[DFT-r2SCAN] ordered Ga0.5Al0.5BN2 [#6], (010)-plane biaxial strain: +3%: lattice parameter a = 4.761 Å, b-axis length = 2.796 Å, c = 5.189 Å, density ρ = 4.191 g/cm³, average nearest-neighbor distance = 1.692 Å, shortest N–X distance (X in the first shell) = 1.579 Å
[TM] BaMnGe [P4/nmm], -3% biaxial strain in the (100) plane: electronic DOS in a window of about ±0.2 eV centered on the Fermi energy = 0.920 states/eV per atom, spin polarisation near the Fermi level = -32.10 %, max. atomic spin moment ms = 3.599 μB; vs measured: unstrained BaMnGe (P4/nmm): ordered moment 3.7 μB (powder, for Mn, neutron diffraction)
[BLYP] NbPtCu [P-6m2]: electronic DOS in a window of about ±0.2 eV centered on the Fermi energy = 0.768 states/eV per atom, average Fermi velocity = 4.557 10⁵ m/s
[DFT-r2SCAN] In6NP2As3 [P3m1], +2% biaxial strain in the (0001) plane, other dimensions held (remark: without LO-TO splitting): ω_max(Γ) = 492 cm⁻¹
[HSE06+BSE] double perovskite F6GaK2Na: EB of the lowest-lying direct exciton = 1.984 eV, EX (lowest bright state) = 7.327 eV, RI at 589 nm (incl. excitons) = 1.470
[DFT-HSE06] K2NiF4-type F4MgRb2 [#139], +1% uniaxial deformation along [100]: calculated minimum vertical band gap = 8.570 eV, E_strained − E_unstrained = 0.333 meV/atom, axial stress under uniaxial loading (tensile positive) = 0.636 GPa
[DFT-HSE06] hexagonal Si2W, -0.8% uniaxial deformation along [11-20]: calculated band gap = 0.40 eV; vs measured: Si2W (hexagonal, P6222): band gap 0.4 eV (film, resistivity vs temperature)
[HSEsol] MgOSc2Y [#123]: calculated band gap = 0.00 eV
[DFT-HSE06] N2V3 [#167], fixed Nb3N2 cell: calculated band gap = 0.00 eV
[CHGNet 0.3.0 (machine-learned potential)] Ta2NiIrPt2Zn2 [C222], -0.8% biaxial strain in the (001) plane: lowest optical-branch frequency at the BZ center (negative for an imaginary mode) = 16.70 cm⁻¹
[mBEEF] VTaNbIr [F-43m]: volume = 15.2 Å3/atom
[DFT-PBEsol] CuTi2W [#123]: volume = 14.8 Å3/atom
[GLLB-SC] ordered Mg0.25Hg0.25Zn0.5S [#156]: hole eff. mass (directional harmonic avg.) = 0.550 m_0
[DFT-PBEsol] Cs4GaI5 [#79]: bulk elastic modulus = 10 GPa
[AM05] ordered Si0.5Ge0.125Sn0.375 [#3]: E_f = 0.14 eV/atom
[DFT-r2SCAN] KNa2CuO2 [I4/mmm]: lattice parameter a = 4.611 Å, c = 9.140 Å, density ρ = 3.087 g/cm³, average nearest-neighbor distance = 2.141 Å